CaF₂ (Pnma) / DFT-PBE / calculated band gap: 7.90 eV [lab value: CaF2 (fluorite, Fm-3m): band gap = 12.0 eV]
FePt, thin film exposing the (110) face, ~11 Å thick ({100} of the parent cubic lattice), outermost Fe replaced by Ni / DFT-PBEsol / calculated band gap: 0.00 eV
θ-Al₂O₃ (C2/m) / HSEsol / calculated band gap: 6.39 eV [lab value: band gap = 7.4 eV (θ)]
Ni2Pt6GeSi3 (Pm) / DFT-PBE / calculated band gap: 0.00 eV
Ti₃Co₃GeSi₂ (P6̄2m) / DFT-r2SCAN / calculated band gap: 0.00 eV
GaBi, (110) film, about 9 Å thick, with P for the outermost Bi / DFT (LDA) / calculated band gap: 0.00 eV
LiNbF₃ (R3̄c) / DFT-PBEsol (remark: doubtful: the cells may be in different spin or electronic states, so their differences needn't come from the stated change) / calculated band gap: 0.00 eV
AlGaF6 (R-3) / PBE0 / calculated band gap: 9.00 eV
SbBr3 (C2/m) / DFT-r2SCAN / calculated band gap: 2.45 eV
chalcopyrite CuTlSe₂, (110)-oriented surface, thickness t = 8.3 Å / PBE+D3(BJ) / calculated band gap: 0.20 eV
YAgTe₂ (P4̄2₁m), (100)-oriented surface, thickness t = 13.8 Å / DFT-HSE06 / calculated band gap: 1.51 eV
α-GeSe (Pnma) / HSE06@PBE / calculated band gap: 1.09 eV [lab value: band gap = 1.08 eV (powder, optical reflectance)]
alpha-GeTe (R3m), (112̄0)-oriented surface, thickness t = 8.3 Å / HSE06@PBE / calculated band gap: 0.93 eV [lab value: bulk GeTe (R3m): optical gap = 0.8 eV (crystalline, approximate absorption edge, probably Burstein-shifted above the true gap)]
TiO₂ (P3₁21), (101̄1)-oriented surface, thickness t = 7.8 Å / DFT (LDA) / calculated band gap: 3.18 eV [lab value: bulk TiO2 (phase not stated): band gap = 3.0 eV (bulk)]
beta-SiC, (110)-oriented surface, H-passivated thin film, t = 4.6 Å / HSE06@PBE / calculated band gap: 3.73 eV [lab value: bulk SiC (beta, F-43m): band gap = 2.4 eV]
breithauptite (NiSb) (P6₃/mmc), (101̄0)-oriented surface, thickness t = 10.2 Å / DFT-r2SCAN / calculated band gap: 0.00 eV
Cd2SnO4 (Pbam), (010) surface, 14.9 Å film / DFT-PBEsol / calculated band gap: 0.54 eV
ordered ZrGe₀.₅Si₀.₅O₄ (Pm) / WC / calculated band gap: 2.31 eV
SnPtSe₄ (C2/m), freestanding sheet, 1-layer slab / rev-vdW-DF2 / calculated band gap: 0.76 eV
Na₆SbPS₈ (P4̄) / HSE06@PBE / calculated band gap: 2.84 eV
ordered W₀.₅Mo₀.₅S₀.₅Se₁.₅ (Pmn2₁) / HSE06@PBE / calculated band gap: 1.22 eV
half-Heusler HfNiSn (F4̄3m), (110)-oriented surface, thickness t = 6.5 Å / DFT-PBE / calculated band gap: 0.00 eV [lab value: HfNiSn (F-43m): band gap = 0.49 eV (roughly, above 200 K, from the activation of conduction, on a single crystal)]
ordered Sn₀.₅Ge₀.₅S (Pmc2₁) / GLLB-SC / calculated band gap: 1.70 eV
ordered Ni₂Si₀.₅Ge₀.₅O₄ (F4̄3m) / DFT-HSE06 (remark: doubtful) / calculated band gap: 4.20 eV